Computed values

formula & symmetry & case & theory & remark & result & lab value \\
\hline
rhombohedral Zr$_3$N$_2$ & #167 & (0001) facet, 10.5 Å thick layer & PET-OMat-S (machine-learned potential) & - & surface energy per unit area 2.16 J m-2 & - \\
CrB-type ZrNi & - & (010) facet, 5.0 Å thick layer & LDA & doubtful: it includes the strain energy of another functional's geometry & surface energy per unit area 1.82 J m-2 & - \\
monoclinic SeS$_2$ (selenium disulfide) & #5 & - & PBE+D3(BJ) & - & unit cell dimension a 7.575 Å; b lattice parameter 4.031 Å; c-axis length 4.659 Å; mass density 3.341 g/cm^3; mean nearest-neighbor separation 2.134 Å; avg. distance from Se to its 2 NNs 2.269 Å & - \\
orthorhombic RuIr$_3$O$_8$ & #65 & - & GGA-PBE & doubtful: it includes the strain energy of another functional's geometry & formation enthalpy -0.86 eV/atom & - \\
hexagonal ordered In$_{0.25}$Ga$_{0.75}$N & #186 & - & r²SCAN & - & unit cell dimension a 6.547 Å; c-axis length 5.314 Å & - \\
tetragonal WSi2 & I4/mmm & (110) surface, 11.3 Å film & GGA-PBE & - & N(E) within ~0.2 eV of E$_F$ 0.476 states/eV per atom & - \\
3R-NbS2 & R3m & sheet, 1 layer & optB88-vdW & - & cleaving energy 0.46 J m-2 & - \\
rhombohedral LAO & #167 & - & GGA-PBEsol & - & average high-frequency dielectric constant 4.755; long-wavelength index of refraction (isotropic average) 2.180; n$_e$ − n$_o$ -0.018 & electronic permittivity 4.51 (perovskite, single crystal, FTIR reflectivity with factorized TO-LO fit), refractive index 2 (at 1240 nm, spectroscopic ellipsometry) \\
rhombohedral ordered Sn$_{0.25}$Si$_{0.75}$ & #160 & Al-for-Si substitution (next to 4 Si), 1 in every 21 substituted & LDA & doubtful: it includes the strain energy of another functional's geometry & energy of substitution 0.21 eV & - \\
orthorhombic Re$_2$AlB$_2$ & #65 & - & PET-MAD-S 1.6 (machine-learned potential) & - & lowest optical phonon frequency at Γ (imaginary shown as negative) 92.35 cm^-1 & - \\
orthorhombic ordered Ge$_{0.5}$Si$_{0.5}$O$_2$ & #20 & N-for-O substitution (site 2 of 2), 1 in every 16 substituted & SevenNet-0 (machine-learned potential) & - & energy of substitution 4.98 eV & - \\
B1 yttrium nitride & - & (001) facet, 14.7 Å thick layer & GGA-PBEsol & - & EA 3.17 eV & - \\
LaRhO3 & Pnma & (001) surface, 8.1 Å film & GGA-PBEsol & - & mean nearest-neighbor separation 2.076 Å; distance between the top and bottom atomic planes of the slab 7.136 Å; minimum distance between any two atoms 1.973 Å & - \\
tetragonal Sr$_2$AsF & #123 & Te-for-As substitution, (001) biaxial strain ε$_∥$ = -3% (ordered-cell indexing), 1 of 8 sublattice sites & GGA-PBEsol & - & unit cell dimension a 4.848 Å; c-axis length 4.146 Å; ⟨d⟩ from the doped site to its 8 NNs 3.317 Å; relative change in volume per atom 1.015 % & - \\
ZrGeO4 & Cmmm & (010) surface, 6.8 Å film & HSE06@PBE & - & EA 5.25 eV & - \\
SnSiO4 & I41/amd & (110) surface, 11.6 Å film & GGA-PBEsol & doubtful: it includes the strain energy of another functional's geometry & surface energy per unit area 1.18 J m-2 & - \\
trigonal Si$_3$Ge$_2$Sn & #156 & (11$\bar{2}$0) facet, 4.0 Å thick hydrogen-passivated film & GGA-PBEsol & - & EA 3.00 eV & - \\
PbSb2O6-type SrSb2O6 & P-31m & (11-20) surface, 10.7 Å film & HSE & - & valence band maximum below the vacuum level 8.37 eV & - \\
perovskite lanthanum lutetium oxide & - & (100) facet, 8.8 Å thick layer & GGA-PBE & - & calculated band gap 2.99 eV & LaLuO3 (Pnma): optical gap 5.6 eV (at an unstated temperature, on a single crystal) \\
RuIrO4 & P-421m & - & LDA & - & N(E) within ~0.4 eV of E$_F$ 0.492 states/eV per atom & - \\
hexagonal Li$_9$Si$_4$ & #194 & - & PBE+D3(BJ) & doubtful: it includes the strain energy of another functional's geometry & formation enthalpy -0.31 eV/atom & - \\
FeCoSi4 & R-3m & (11-20) surface, 7.6 Å film & GGA-PBEsol & doubtful & N(E) within ~0.2 eV of E$_F$ 0.664 states/eV per atom & - \\
orthorhombic Sb$_2$Te$_3$ (antimony(III) telluride) & #62 & freestanding sheet, layer count 1 & PBE0@PBE & - & EA 3.54 eV & - \\
tetragonal ZrRuNiSi$_2$ & #119 & - & r²SCAN+rVV10 & doubtful: it includes the strain energy of another functional's geometry & formation enthalpy -0.83 eV/atom & - \\